[GGA-PBE] MnPS3, sheet, +0.75% biaxial strain in its plane: maximum local spin moment = 4.221 μ_B, strain energy = 0.632 meV per atom, average in-plane stress (tensile positive) = 0.601 N/m
[GGA-PBE] NiCoIn (P6_3/mmc), under 12 GPa pressure (remark: doubtful): maximum local spin moment = 0.408 μ_B
[GGA-PBEsol] KCrS2 (R-3m): maximum local spin moment = 2.741 μ_B; vs expt.: ordered moment 3.04 μB (powder, for Cr, neutron diffraction)
[PBEsol+U] NiSnO3 (R-3): maximum local spin moment = 1.712 μ_B
[PBE+U] Cs3Mn8O17 (C2/m): maximum local spin moment = 3.600 μ_B
[optB88-vdW] VNbMo2O10 (P4mm): maximum local spin moment = 0.498 μ_B
[PBE+U] Ba3V2IrO9 (P6_3/mmc): maximum local spin moment = 0.960 μ_B
[LDA (VWN)] hexagonal Gd2O3: maximum local spin moment = 6.874 μ_B
[GGA-PBEsol] NiVBiO6 (Cc): maximum local spin moment = 0.895 μ_B
[r²SCAN] Ag6Mn2O7 (P2/c): maximum local spin moment = 3.120 μ_B
[PBE+U] Li3MnNi2O6 (C2/m): maximum local spin moment = 3.150 μ_B
[PBE+U] GdAuCu4Zn (Pnma): maximum local spin moment = 6.920 μ_B
[PBE+U] Li3V6O13 (C2/m): maximum local spin moment = 1.460 μ_B
[r²SCAN] Ag2VF6 (P-3m1): maximum local spin moment = 0.974 μ_B
[GGA-PBE] MnNiC2O6 (R-3), on the lattice of CoNiC2O6: maximum local spin moment = 4.434 μ_B
[HSE] WVO4 (P2/m): maximum local spin moment = 1.497 μ_B
[PBEsol+U] MnS (R-3m): maximum local spin moment = 4.504 μ_B; vs expt.: MnS (α, Fm-3m): ordered moment 5 μB (for Mn, low temperature, neutron diffraction)
[GGA-PBEsol] SiMoTa2O8 (P-4m2): maximum local spin moment = 1.472 μ_B
[GGA-PBE] calcite-type CoCO3, under uniaxial strain of +3% in the [0001] direction, other dimensions fixed: maximum local spin moment = 2.503 μ_B, strain energy = 3.656 meV per atom, axial stress under uniaxial loading (tensile positive) = 4.015 GPa
[WC] CrCl2 (Pnn2): maximum local spin moment = 3.261 μ_B; vs expt.: CrCl2 (distorted rutile, Pnnm): ordered moment 3.86 μB (for Cr)
[SCAN] ScBi2FeO6 (R3), +1.5% uniaxial strain along [0001], other dimensions held (remark: not the ground state): maximum local spin moment = 4.100 μ_B
[DFT-LDA] NiF2, 2D sheet: maximum local spin moment = 1.651 μ_B
[PBE0] La3GdO6 (P3m1): maximum local spin moment = 6.846 μ_B
[GGA-PBE] Cs3CoBr5 (I4/mcm): maximum local spin moment = 2.373 μ_B
[DFT-LDA] MnSe (P6_3/mmc): maximum local spin moment = 3.667 μ_B
[PBE+U] BiNi6PO12 (F-43m): maximum local spin moment = 1.670 μ_B
[GGA-PBE] Rb2V2Zn5Sb2 (Cmcm): maximum local spin moment = 0.510 μ_B
[r²SCAN] KV2InF10 (Pmma): maximum local spin moment = 1.860 μ_B
[PBE+U] Ba2Cr2SiO7 (P21): maximum local spin moment = 2.980 μ_B
[HSE] cubic double perovskite Ba2FeMoO6: maximum local spin moment = 3.920 μ_B; vs expt.: ordered moment 4.1 μB (for Fe, give or take 0.1, at 10 K, by neutron diffraction, on a powder)
[PBE+U] Ca2GeCrO5 (Cm): maximum local spin moment = 3.730 μ_B
[PBE+D3(BJ)] K2CuF4 (P2_1/c): maximum local spin moment = 0.656 μ_B